[hybrid DFT (HSE06)] Cu₂O [Pn-3m]: theoretical bandgap = 2.13 eV; vs experiment: band gap = 2.17 eV (cuprite, single crystal, 1.2 K, optical absorption)
[DFT (PBEsol)] hematite (Fe₂O₃), nonmagnetic calculation: mean atomic volume = 8.4 Å^3/atom; vs experiment: Fe2O3 (R-3c): volume = 10.04 Å³/atom (diffraction)
[DFT (PBEsol)] Cs₃GaO₃ [C2/m]: density = 5.397 g/cm^3, mean nearest-neighbour distance = 2.309 Å, lattice parameter a = 7.628 Å, cell parameter along the b axis = 12.00 Å, lattice parameter c = 7.206 Å, angle between the a and c axes of the conventional cell = 105.5 degrees
[DFT (PBEsol)] B20 NiSi, -1% strain applied along the [001] axis: mean atomic volume = 11.1 Å^3/atom; vs experiment: unstrained NiSi (Pnma): volume = 12.10 Å³/atom (diffraction)
[PET-OMat-S (machine-learned potential)] Fe₂PtNi₉ [Cmmm], [100] axis strained by +1.6%, remaining dimensions unchanged: energy relative to the unstrained structure = 2.900 meV atom⁻¹, uniaxial stress (tension positive) = 4.953 GPa
[DFT (PBEsol)] Ba2LaCu3O7 [Pmmm], +1.5% biaxial strain in the (001) plane (remark: doubtful): N(E) within ~0.4 eV of EF = 0.432 states/eV per atom
[DFT (r2SCAN)] HfW [Pm-3m]: density = 16.45 g/cm^3, mean nearest-neighbour distance = 2.875 Å, lattice parameter a = 3.320 Å, minimum pair distance r_min around W sites = 2.875 Å
[DFT (PBEsol)] Cu₄TiS₄ [I-42m], (001)-plane biaxial strain: -4.5%: lattice parameter a = 5.116 Å, lattice parameter c = 11.00 Å, density = 4.962 g/cm^3, mean nearest-neighbour distance = 2.271 Å, shortest Ti–neighbor distance in the first coordination shell = 2.283 Å, longest Ti bond length in the first coordination shell = 2.283 Å
[DFT (PBEsol)] ZrTiSeS₃O₂, 2D sheet, biaxial strain ε∥ = +4% (remark: doubtful): VBM depth below vacuum = 5.67 eV
[DFT (r2SCAN)] K₂TaBiO₆ [Fm-3m]: formation energy from the elements = -2.07 eV per atom
[PET-MAD-S 1.6 (machine-learned potential)] Tl₂ZnTiS₄ [C2/m]: lowest zone-centre optic mode frequency (negative when imaginary) = -40.92 cm⁻¹
[SevenNet-l3i5 (machine-learned potential)] Pb₂AsTaS₆ [C2/m]: mean atomic volume = 23.5 Å^3/atom